Calculated properties

formula	symmetry	case	theory	remark	result	experiment
ErNi4Ag	F-43m, No. 216	under biaxial strain of -1% in the (001) plane	r²SCAN	-	largest local spin magnetic moment μ<sub>spin</sub> 2.858 Bohr magnetons; average of the two in-plane principal stresses (tension taken as positive) -2.191 GPa	-
monoclinic CdCuV<sub>2</sub>O<sub>7</sub>	C2	-	r²SCAN	-	largest local spin magnetic moment μ<sub>spin</sub> 0.680 Bohr magnetons	-
SrGdAgGe3	Fddd	-	PBE+U	-	largest local spin magnetic moment μ<sub>spin</sub> 6.950 Bohr magnetons	-
Cs2MnS2	Ibam	-1.5% uniaxial strain along [001]	GGA-PBEsol	-	largest local spin magnetic moment μ<sub>spin</sub> 4.147 Bohr magnetons; E(ε) − E(0) 1.076 meV/atom; applied uniaxial stress (σ > 0 for tension) -0.696 GPa	-
rhombohedral copper chromium disulfide	R3m	+3% biaxial strain in the (0001) plane, other dimensions held	LAK	-	largest local spin magnetic moment μ<sub>spin</sub> 3.095 Bohr magnetons	unstrained CuCrS2 (R3m): ordered moment 2.37 μB (for Cr, by neutron diffraction)
monoclinic LiAgFeF<sub>4</sub>	Pc	-	PBE+U	-	largest local spin magnetic moment μ<sub>spin</sub> 3.780 Bohr magnetons	-
orthorhombic KTiOSe	Pmm2	-0.75% biaxial strain in the (100) plane	SCAN	-	largest local spin magnetic moment μ<sub>spin</sub> 0.887 Bohr magnetons	-
monoclinic Mn<sub>2</sub>Ge<sub>2</sub>Se<sub>2</sub>TeS	Pm	-	r²SCAN	not the ground state	largest local spin magnetic moment μ<sub>spin</sub> 4.502 Bohr magnetons	-
orthorhombic lithium cuprate	Immm	-	rSCAN	-	largest local spin magnetic moment μ<sub>spin</sub> 0.600 Bohr magnetons	ordered moment 0.963 μB (orthorhombic Immm, single crystal, for Cu, 2 K, single-crystal neutron diffraction)
cubic europium hexaboride	Pm-3m	-	revPBE	-	largest local spin magnetic moment μ<sub>spin</sub> 6.581 Bohr magnetons	-
monoclinic VHfNbO<sub>6</sub>	Cm	-	GGA-PBE	-	largest local spin magnetic moment μ<sub>spin</sub> 1.785 Bohr magnetons	-
hexagonal Lu<sub>3</sub>Gd<sub>2</sub>Si<sub>3</sub>	P6<sub>3</sub>/mcm	-	PBE+U	-	largest local spin magnetic moment μ<sub>spin</sub> 6.990 Bohr magnetons	-
orthorhombic CdVO<sub>3</sub>	Cmcm	-	WC	-	largest local spin magnetic moment μ<sub>spin</sub> 0.682 Bohr magnetons	-
trigonal Eu<sub>3</sub>O<sub>2</sub>S	P-3m1	-	HSEsol	-	largest local spin magnetic moment μ<sub>spin</sub> 6.708 Bohr magnetons	-
monoclinic CsCrP<sub>2</sub>Se<sub>7</sub>	C2	at 1 GPa	GGA-PBE	-	largest local spin magnetic moment μ<sub>spin</sub> 2.829 Bohr magnetons	-
perovskite rubidium manganese fluoride	-	+2.4% biaxial strain in the (001) plane, other dimensions held	GGA-PBE	-	largest local spin magnetic moment μ<sub>spin</sub> 4.423 Bohr magnetons; average of the two in-plane principal stresses (tension taken as positive) 2.977 GPa	-
monoclinic WHf<sub>2</sub>VO<sub>8</sub>	Pm	on the lattice of WTi2VO8	HSE06	-	largest local spin magnetic moment μ<sub>spin</sub> 1.395 Bohr magnetons	-
quadruple perovskite calcium copper titanate	-	+1.5% biaxial strain in the (001) plane, other dimensions held	GGA-PBE	-	largest local spin magnetic moment μ<sub>spin</sub> 0.559 Bohr magnetons; E(ε) − E(0) 6.341 meV/atom; average of the two in-plane principal stresses (tension taken as positive) 6.762 GPa	CaCu3Ti4O12 (Im-3): ordered moment 0.796 μB (for Cu, at 2 K, by neutron diffraction, on a single crystal)
orthorhombic Ba<sub>3</sub>MnP<sub>3</sub>	Cmce	-	GGA-PBE	-	largest local spin magnetic moment μ<sub>spin</sub> 3.350 Bohr magnetons	-
tetragonal Rb<sub>2</sub>KVF<sub>7</sub>	P4/mbm	-	r²SCAN	-	largest local spin magnetic moment μ<sub>spin</sub> 0.960 Bohr magnetons	-
ZnNiFe4O8	R3m	-	LDA+U	-	largest local spin magnetic moment μ<sub>spin</sub> 4.192 Bohr magnetons	-
FeNiO2	C2/m	-	revPBE	-	largest local spin magnetic moment μ<sub>spin</sub> 3.520 Bohr magnetons	-
monoclinic manganese phosphorus triselenide	C2/m	on the lattice of MnPTe3	rev-vdW-DF2	-	largest local spin magnetic moment μ<sub>spin</sub> 2.815 Bohr magnetons	unstrained MnPSe3 (layered rhombohedral, R-3): ordered moment 4.666 μB (powder, for Mn, 15 K, neutron magnetic PDF)
orthorhombic HfNbTi<sub>2</sub>O<sub>8</sub>	Pmmm	-	GGA-PBE	-	largest local spin magnetic moment μ<sub>spin</sub> 0.171 Bohr magnetons	-